DFT results

r²SCAN gives substitutional silver on the gold site in HfZr2PtAu2Al3 in Amm2 (25% Ag doping) an average DOS within approximately ±0.4 eV of the Fermi level of 0.392 states/eV per atom.
r2SCAN+D3(BJ) predicts that a sheet of Hf4VS8Se2 in Cm (1 layer) (remark: doubtful: the reference from which the result counts may be unsound) has an electron affinity (EA) of 6.0 eV.
PBEsol predicts that SiGe in Cm has an average volume per atom of 21 Å³/atom.
r2SCAN50 gives BaSiN2 in I-42d a calculated band-gap energy of 6.1 eV. As measured, BaSiN2 (Cmce) has a band gap of 4.1 eV (powder, diffuse reflectance).
v2-sregTM gives SrPd2SnAs in P4/nmm an average DOS within approximately ±0.4 eV of the Fermi level of 0.478 states/eV per atom.
r²SCAN predicts that a neutral carbon vacancy in Ti4CrCN4 in R3m (40-atom supercell, referenced to the pure elements) has a defect formation enthalpy ΔHf of 1.7 eV.
MACE-MPA-0 (machine-learned potential) gives a neutral scandium vacancy (14-fold site) in Sc3PdO in Cmcm (30-atom supercell, referenced to the pure elements) a defect formation enthalpy ΔHf of 1.8 eV.
SevenNet-0 (machine-learned potential) predicts that HfZrO in P3m1 has an elastic stiffness constant C44 of 39.36 GPa, an isotropic Poisson ratio (VRH) of 0.399, a longitudinal wave velocity of the polycrystalline aggregate of 5.548 km/s, a transverse elastic wave velocity in the polycrystal of 2.271 km/s and a Debye temperature ΘD from the average sound velocity of 309.6 K.
OFR2 gives a neutral scandium vacancy (site 2 of 2) in Sc3PdAg3O8 in C2/m (supercell of 30 atoms) a total spin moment ms of the cell of 3 μB and a maximum local spin moment of 0.550 μB.
PBEsol predicts that MnNi3Ga(001) surface in C2/c (8.2 Å thick film) has a work function Φ of 4.9 eV.
TM gives a neutral phosphorus vacancy in HfNi4P2 in P4_2/mnm (supercell of 28 atoms) an average DOS within approximately ±0.4 eV of the Fermi level of 0.718 states/eV per atom.
r²SCAN predicts that NiAuSn2(100) surface in Pmmn (3.8 Å thick film) has an average DOS within approximately ±0.2 eV of the Fermi level of 0.638 states/eV per atom.
r²SCAN predicts that a neutral Hf vacancy in Al4HfZr2C6 in R3m (52-atom cell, from the pure elements) has a defect formation enthalpy ΔHf of 9.2 eV.
PBEsol predicts that the (100) facet of scandium(III) telluride (Sc2Te3) in Fddd (4.1 Å thick film) has a calculated band-gap energy of 0.6 eV.
BEEF-vdW predicts that the (11-20) surface of La2PTe in R3m (12.7 Å film) has an average DOS within approximately ±0.2 eV of the Fermi level of 0.618 states/eV per atom.
r²SCAN predicts that a neutral aluminum vacancy (site 2 of 3) in ordered Ga0.25Al0.75N in P-1 (supercell of 32 atoms) has an avg. 1NN radial relaxation around the defect (+ outward, − inward) of 0.097 Å and a max. displacement of host atoms of 0.105 Å.
SOGGA predicts that a sheet of Pd5SnTe2 has an average DOS within approximately ±0.4 eV of the Fermi level of 0.459 states/eV per atom.
PBEsol gives a neutral niobium vacancy in HfNbMo2N4 in P3m1 (32-atom supercell, referenced to the pure elements) a defect formation enthalpy ΔHf of 1.8 eV.
GW (G₀W₀@r2SCAN) gives a neutral sulfur antisite on the selenium site (site 1 of 6) in ordered In0.375Ga0.625Se0.75S0.25 in P3m1 (supercell of 48 atoms) a calculated max. energy gap near EF of 1.633 eV and a calculated energy of the lowest unoccupied state relative to the highest occupied state of 1.633 eV.
HSE06 predicts that Na2AgCl3(001) surface in Immm (11.7 Å thick film) has a calculated band-gap energy of 4.0 eV.
BEEF-vdW gives Cd substituting for V in FeV2O4 in Fd-3m (1 in 8) (remark: doubtful: it includes the strain energy of another functional's geometry) an energy of substitution of 2.7 eV.
HSE06 gives a neutral nitrogen vacancy (site 3 of 3) in Hf2Zr3C2N3 in Cm (supercell of 30 atoms) an average DOS within approximately ±0.4 eV of the Fermi level of 0.183 states/eV per atom.
HSE06 predicts that Sr2CoPtO6(100) surface in I4/m (10.5 Å thick film) has an ionization potential (IP) of 5.6 eV.
r²SCAN gives substitutional boron on the germanium site (site 2 of 2) in SiGe2N4 in P2_1/m (substitution level 1/8) an a-axis lattice constant of 7.780 Å, a lattice parameter b of 2.976 Å, a unit cell dimension c of 7.825 Å, an average distance from the dopant site to its 4 nearest neighbors of 1.616 Å and a per-atom volume change ΔV/V0 of -3.686 %.